* AlBi2IrO6 (P4/mmm): vdW-DF-cx volume 11.7 Å³/atom
* As3NaZn4 (P4/mmm): DFT-PBEsol density 5.221 g/cm³, mean distance to the nearest neighbour 2.620 Å, lattice constant a 4.062 Å, lattice constant c 9.819 Å, mean distance from the Na site to its 20 nearest neighbours 3.709 Å
* Ge2N4Si (I-42d), -0.5% biaxial strain in the (001) plane: PET-OMat-S (machine-learned potential) energy relative to the unstrained cell 0.506 meV/atom, mean in-plane stress, positive in tension -1.509 GPa
* As2O6Sr (P-31m): DFT-r2SCAN electron effective mass 0.46 m_e
* Heusler MnPd2Sb, +1.6% uniaxial strain along [001]: r2SCAN+rVV10 density of states within about 0.2 eV of the Fermi level 0.331 states/eV per atom, mean Fermi velocity 6.574 10⁵ m/s, spin polarisation near the Fermi level -5.70 %, largest spin moment on one atom 4.178 μB [expt.: unstrained MnPd2Sb (Fm-3m): ordered moment = 4.4 μB (for Mn, magnetic and neutron diffraction study)]
* BaCuF4 (Cmc21), +2% uniaxial strain along [100]: DFT-PBEsol longest distance from Cu to its first shell of neighbours 2.231 Å
* ordered Hg0.5Zn0.5Se (P3m1): MACE-MPA-0 (machine-learned potential) bulk modulus 46 GPa
* ordered Ge0.375Si0.625 (Pm): GFN1-xTB (tight binding) volume 22.8 Å³/atom
* titanium difluoride (Fm-3m): DFT-PBEsol elastic Debye temperature 561.5 K
* IrNi6PtSi8 (Pm), +2.4% biaxial strain in the (001) plane, other dimensions held: GFN1-xTB (tight binding) (remark: doubtful: it relaxed to a cell whose proportions differ from the given one's by over 8%) energy relative to the unstrained cell 11.51 meV/atom, mean in-plane stress, positive in tension 4.781 GPa
* ordered W0.5Mo0.5Se2 (P-3m1): DFT (LDA) calculated smallest direct gap 1.256 eV [expt.: W0.5Mo0.5Se2 (alloy, P63/mmc): smallest direct gap = 1.6 eV (80 K, reflectance)]
* MnCuZnAl (P4mm), +2.25% shear strain between [100] and [001]: DFT-PBEsol magnetic moment 0.60 μB/atom